Al₄B₄MgO₁₆V₃ in Pm, #6 / r2SCAN+U / volume 9.0 Å³/atom
CoNi2Ge2 in Pmn21 / DFT-r2SCAN / volume 12.5 Å³/atom
Mn3Ir in I4/mmm / DFT-r2SCAN / volume 13.9 Å³/atom
As₂Mn₄Pb in R-3m, #166 / DFT-r2SCAN / volume 19.7 Å³/atom
Co2GeO5 in R32 / r2SCAN+U / volume 11.0 Å³/atom
AlAs₃In₂ in I-4m2, #119 / r2SCAN+rVV10 / volume 26.2 Å³/atom
Ni₂O₆W in P3, #143 / r2SCAN+U / volume 13.1 Å³/atom
Cs₃N₂Pr in P-1, #2 / DFT-r2SCAN / volume 57.8 Å³/atom
Al₃BiTe₆ in P1, #1 / r2SCAN+rVV10 / volume 32.8 Å³/atom
NaBO2 in R-3c / DFT-r2SCAN / volume 10.7 Å³/atom [experimental value: volume 11.08 Å³/atom (diffraction)]
PtS₆SbV in P2/c, #13 / r2SCAN+rVV10 / volume 20.4 Å³/atom
Co₃MoNi₃ in P2₁/m, #11 / DFT-r2SCAN / volume 11.2 Å³/atom
BaCo₂N₂Sn in P1, #1 / DFT-r2SCAN / volume 18.2 Å³/atom
CoLi₂O₂ in P-3m1, #164 / r2SCAN+U / volume 8.6 Å³/atom
NiPd in P4/mmm, #123 / DFT-r2SCAN / volume 12.8 Å³/atom
As₂Se₃ in R-3m, #166 / r2SCAN+rVV10 / volume 23.1 Å³/atom [experimental value: As2Se3 (P21/c): volume 25.62 Å³/atom (diffraction)]
BC₈Rb in P-6, #174 / r2SCAN+rVV10 / volume 13.8 Å³/atom
MoO₇W₂ in P1, #1 / DFT-r2SCAN / volume 11.5 Å³/atom
La₃S₅Zr in Amm2, #38, no spin / r2SCAN+rVV10 / volume 23.7 Å³/atom
Ga2Mo3N6 in P63/mcm / DFT-r2SCAN / volume 10.1 Å³/atom
Sr9LaNi5O20 in Imm2 / DFT-r2SCAN / volume 12.7 Å³/atom
N₂Sc₄Zr in P3m1, #156 / DFT-r2SCAN / volume 16.9 Å³/atom
Nd₃Sb₅Ti in P6₃/mcm, #193 / r2SCAN+rVV10 / volume 26.6 Å³/atom [experimental value: volume 26.08 Å³/atom (295 K, diffraction)]
N₆SnW₂Zr in P1, #1 / r2SCAN+rVV10 / volume 15.1 Å³/atom
Fe3PdSb4 in P63/mmc / DFT-r2SCAN / volume 19.1 Å³/atom
S₆Sb₃Sc in Pnma, #62 / r2SCAN+rVV10 / volume 23.6 Å³/atom
CrPdTe₂ in P-3m1, #164 / DFT-r2SCAN / volume 22.1 Å³/atom
O₄SiW in C2/m, #12 / DFT-HSE06 / volume 9.3 Å³/atom
Se₅Zr₃ in P-1, #2, no spin / r2SCAN+rVV10 / volume 24.1 Å³/atom
La₄O₅ in P-3m1, #164 / DFT-r2SCAN / volume 18.3 Å³/atom
BiO₄Si₂ in R32, #155 / r2SCAN+rVV10 / volume 18.5 Å³/atom
Sn₂TeY₂ in Amm2, #38 / DFT-r2SCAN / volume 29.9 Å³/atom